Computed values

* CsAu [Pm-3m]: PBE+D3(BJ) atomic volume 38 Å^3/atom; vs observed: volume 38.60 Å³/atom (293 K, diffraction)